Computed values

Calculations on monoclinic CdSnZnO$_3$ (cadmium tin zinc oxide) (P2$_1$/m) with LDA yield a calculated band-gap energy of 0.61 eV.
With HISS+SOC, we obtain for BaSrAl4 (F-43m) a near-Fermi-level density of states (DOS, window half-width ≈ 0.4 eV) of 0.415 states/eV per atom.
With LDA, we obtain for the (001) surface plane of orthorhombic KHg$_2$AlS$_4$ (potassium mercury aluminum sulfide) (I222) (12.7 Å thick film) (remark: doubtful: it includes the strain energy of another functional's geometry) a surface energy of 0.25 J/m^2.
Calculations on RhNi3Se8 (P-3m1) with r²SCAN yield a near-Fermi-level density of states (DOS, window half-width ≈ 0.4 eV) of 0.367 states/eV per atom.
Calculations on a hexagonal intermetallic Mg$_2$PdAl(11$\bar{2}$0) slab (P6$_3$/mmc) (10.9 Å thick film) with r²SCAN yield a ⟨d$_{NN}$⟩ of 2.649 Å, an extent of the slab's atomic coordinates along the surface normal of 9.034 Å and a shortest interatomic distance d$_{min}$ of 2.406 Å.
Calculations on Cu substituting for Ge in rutile GeO2 (P42/mnm) (1 in 8) with PBEsol (remark: doubtful: the moment doesn't fit the electron count, so bands are partly filled on this k-mesh) yield a calculated largest gap near E$_F$ of 1.248 eV and a calculated highest occupied to lowest unoccupied eigenvalue gap of 0.000 eV. Measurements on undoped GeO2 (rutile, P42/mnm) find a band gap of 4.68 eV (10 K, optical absorption).
Calculations on a neutral platinum monovacancy (site 1 of 4) in monoclinic HfMoPt$_4$Si$_6$ (hafnium molybdenum platinum silicide) (Pm) (supercell size: 24 atoms, reference: pure elements) with PBEsol yield an E$_{form}$ of 3.01 eV.
With r2SCAN+rVV10, we obtain for a freestanding sheet of monoclinic WMoS$_3$Te (Pm) (2-layer stack) a directionally averaged hole effective mass (harmonic mean) of 2.739 m₀.
With PBEsol, we obtain for tetragonal intermetallic TiNbMoZn (P4mm) (remark: without LO-TO splitting) a highest optical phonon frequency at Γ of 275 1/cm.
Calculations on a rhombohedral CdInSbSe(11$\bar{2}$0) slab (R3m) (9.0 Å thick film) with HSEsol yield a calculated band-gap energy of 1.67 eV.
With HSE06, we obtain for a neutral scandium-on-rhodium antisite (site 2 of 2) in tetragonal intermetallic Sc$_4$FeRh$_3$ (I4/mmm) (supercell size: 32 atoms, reference: pure elements) (remark: doubtful: it includes the strain energy of another functional's geometry) an E$_{form}$ of 3.74 eV.
With r2SCAN+SOC, we obtain for the (110) surface of Zr2Pt3Si4 (Cmce) (5.1 Å film) a WF of 4.56 eV.
Calculations on a neutral gallium-on-phosphorus antisite (site 4 of 7) in monoclinic Ga$_5$Al$_2$P$_7$ (gallium aluminum phosphide) (Cm) (42 atoms/cell) with r²SCAN (remark: doubtful: the moment doesn't fit the electron count, so bands are partly filled on this k-mesh) yield a net spin magnetic moment per cell of 1.186 μ_B and a maximum local spin moment of 0.166 μ_B.
With r2SCAN+rVV10, we obtain for a neutral Lu vacancy in LuCu2O4 (I41/a) (28-atom cell) a near-Fermi-level density of states (DOS, window half-width ≈ 0.4 eV) of 0.285 states/eV per atom, a spin polarisation of the electronic states near the Fermi level of 18.84 %, a net spin magnetic moment per cell of 0.598 μ_B and a maximum local spin moment of 0.118 μ_B.
Calculations on a monoclinic intermetallic Pd$_2$NiAu$_3$Sn$_6$(100) slab (C2/m) (10.8 Å thick film) with r²SCAN yield a near-Fermi-level density of states (DOS, window half-width ≈ 0.2 eV) of 0.482 states/eV per atom.
Calculations on gold substituting for zinc (site 2 of 6) in rhombohedral MgZn$_6$Se$_5$Te$_2$ (R3m) (sublattice concentration 1/18) with PBEsol yield a substitution energy of 1.27 eV.